Simulation summary

We ran r²SCAN on LaGaPBi (C222_1) and found that its atomic volume is 25.8 Å³/atom.
We ran GGA-PBEsol on Pb4Zn2N2AsP (Pm) and found that its atomic volume is 21.8 Å³/atom.
When Sr4Cu4AsPBi2 (P-6m2) is calculated with PET-MAD-S 1.6 (machine-learned potential), the atomic volume is 24.6 Å³/atom.
We ran HSE on Ga6AlPSb6 (Imm2) and found that its atomic volume is 27.6 Å³/atom.
When Bi2GeO5 (Cmc2_1) is calculated with r²SCAN, the atomic volume is 14.7 Å³/atom. Experiment gives it a volume of 14.46 Å³/atom (diffraction).
We ran GGA-PBEsol on Cd4La3YPd8 intermetallic (R-3m) and found that its atomic volume is 20.8 Å³/atom.
When LaTaO4 (I41/a) (at 20 GPa) is calculated with HSE, the atomic volume is 12.3 Å³/atom. As measured, LaTaO4 (Cmc21) at ambient pressure has a volume of 13.61 Å³/atom (diffraction).
When NaHS (P4/nmm) is calculated with r²SCAN+D4, the atomic volume is 18.9 Å³/atom.
We ran r²SCAN on the yttrium nickel antimonide YNiSb (F-43m) (-1.6% biaxial strain in the (001) plane) and found that its atomic volume is 20.6 Å³/atom. Measurements on unstrained YNiSb (F-43m) find a volume of 20.96 Å³/atom (diffraction).
We ran MACE-MPA-0 (machine-learned potential) on In3Al2BP6 (P3m1) (at 3 GPa) and found that its atomic volume is 21.4 Å³/atom.
We ran r²SCAN on Cs2PbF2I4 (I4/mmm) and found that its atomic volume is 41.7 Å³/atom.
We ran GGA-PBEsol on the zirconium cobalt germanide ZrCoGe2 (P4/nmm) and found that its atomic volume is 15.6 Å³/atom.
When Sc3VRu4 (R-3m) (+0.75% biaxial strain in the (0001) plane) is calculated with r²SCAN, the atomic volume is 15.6 Å³/atom.
We ran GGA-PBEsol on 8H-SiC (P6_3mc) (-1.6% biaxial strain in the (11-20) plane) and found that its atomic volume is 10.1 Å³/atom. In the lab, unstrained SiC (8-layer polytype, P63mc) shows a volume of 10.34 Å³/atom (diffraction).
When the lithium silver carbide LiAgC2 (P-6m2) is calculated with MACE-MPA-0 (machine-learned potential), the atomic volume is 17.9 Å³/atom.
We ran EAM (force field) on cubic TiAl3 and found that its atomic volume is 17.0 Å³/atom.
When Ir2RhCo4Ni intermetallic (P4/mmm) is calculated with rVV10 (remark: doubtful), the atomic volume is 12.5 Å³/atom.
When geikielite (MgTiO3) (R-3) is calculated with GGA-PBEsol, the atomic volume is 10.2 Å³/atom. As measured, it has a volume of 10.25 Å³/atom (diffraction).
When CO (Pnma) is calculated with HSE06+D3, the atomic volume is 22.0 Å³/atom.
We ran GGA-PBEsol on Ca2Ge3O8 (C2/m) and found that its atomic volume is 11.7 Å³/atom.
We ran PET-OMat-S+D3(BJ) (machine-learned potential) on CClN (I4mm) and found that its atomic volume is 25.4 Å³/atom. As measured, CClN (Pmmn) has a volume of 21.63 Å³/atom (diffraction).
We ran PET-OMAD-S (machine-learned potential) on AgAlSiTe4 (I-4) (+2.4% uniaxial strain along [001]) and found that its atomic volume is 29.8 Å³/atom.
We ran PET-OMat-S (machine-learned potential) on AuGeSb (F-43m) and found that its atomic volume is 24.1 Å³/atom.
We ran GGA-PBEsol on TiW3CN3 (P3m1) and found that its atomic volume is 10.0 Å³/atom.